First-principles data

According to DFT (r2SCAN), NiSn3Sr (space group I4mm, #107) has a volume of 25 Å³ per atom. In experiments on it, the volume is 24.44 Å³/atom (diffraction).
According to DFT (r2SCAN), BiInTe2 (space group R-3m) has a volume of 34 Å³ per atom.
At the DFT (r2SCAN) level, NbSi (space group Cmcm, #63) shows a volume of 15 Å³ per atom.
At the DFT (r2SCAN) level, C3Hf2Nb2 (space group R-3m, #166) shows a volume of 13 Å³ per atom.
According to DFT (r2SCAN), In3Mg2Y (space group Cmmm, #65) has a volume of 24 Å³ per atom.
At the DFT (r2SCAN) level, Er2Ti2O5S2 (space group I4/mmm) shows a volume of 15 Å³ per atom.
At the r²SCAN+rVV10 level, Se4Sn3Sr (space group Pm-3m, #221) shows a volume of 28 Å³ per atom.
According to DFT (r2SCAN), H7NaNi4 (space group I4/mmm, #139) has a volume of 7 Å³ per atom.
At the DFT (r2SCAN) level, Al2BaMg5 (space group Immm, #71) shows a volume of 26 Å³ per atom.
According to DFT (r2SCAN), bcc Mo has a volume of 16 Å³ per atom. Experiment gives Mo (Im-3m) a volume of 15.59 Å³/atom (diffraction).
According to r²SCAN+rVV10, In3Te2 (space group P-3m1, #164) has a volume of 32 Å³ per atom.
According to DFT (r2SCAN), Mo2O6V (space group P4_2/mnm, #136) has a volume of 11 Å³ per atom.
According to DFT (r2SCAN), Nb3O (space group R-3c, #167) has a volume of 15 Å³ per atom.
According to HSEsol, Ag2GaInTe4 (space group I-4, #82) has a volume of 31 Å³ per atom.
According to DFT (r2SCAN), CdLi2S4Sn (space group I-4, #82) has a volume of 23 Å³ per atom. Experiment gives CdLi2S4Sn (Pmn21) a volume of 22.48 Å³/atom (296 K, diffraction).
At the optB86b-vdW level, PbPt2Te3 (space group P-3m1) shows a volume of 26 Å³ per atom.
According to DFT (r2SCAN), GdO4Pt2 (space group I4_1/a, #88) has a volume of 12 Å³ per atom.
According to DFT (r2SCAN), B3TiW (space group Cmcm, #63) has a volume of 9 Å³ per atom.
According to r²SCAN+rVV10, PdSb3Zr2 (space group P-4m2, #115) has a volume of 22 Å³ per atom.
According to DFT (r2SCAN), Ba3InO (space group Imma, #74) has a volume of 33 Å³ per atom.
At the r²SCAN+U level, Bi2Fe2Ga2O9 (space group Pbam) shows a volume of 13 Å³ per atom. Measurements on it find a volume of 13.39 Å³/atom (diffraction).
According to DFT (r2SCAN), Ho5S7 (space group C2/m, #12) has a volume of 22 Å³ per atom.
At the DFT (r2SCAN) level, Cu3Ge (space group Pm-3m, #221) shows a volume of 12 Å³ per atom.
According to HSE06+D3, GeS2 (space group P42/nmc) has a volume of 21 Å³ per atom. In the lab, GeS2 (I-42d) shows a volume of 22.88 Å³/atom (diffraction).
According to DFT (r2SCAN), HgS3Sn (space group P2_1/m, #11) has a volume of 24 Å³ per atom.
According to r²SCAN+rVV10, AgK2S4Ta (space group Fddd, #70) has a volume of 27 Å³ per atom. When AgK2S4Ta (Fddd) is measured, the volume is 27.69 Å³/atom (diffraction).
According to r²SCAN+rVV10, OSc2 (space group R-3m, #166) has a volume of 15 Å³ per atom.
According to HSEsol, chalcopyrite GeMgP2 has a volume of 22 Å³ per atom.
At the DFT (r2SCAN) level, C3SnTi4 (space group P6_3/mmc, #194) shows a volume of 12 Å³ per atom.
At the r²SCANh level, MgN2Ti (space group R-3m, #166) shows a volume of 10 Å³ per atom.
According to DFT (r2SCAN), byströmite (MgO6Sb2) has a volume of 11 Å³ per atom. Experimentally, MgO6Sb2 (P42/mnm) has a volume of 10.97 Å³/atom (diffraction).
According to hybrid DFT (HSE06), Ho2SeS2 (space group Fddd) has a volume of 27 Å³ per atom.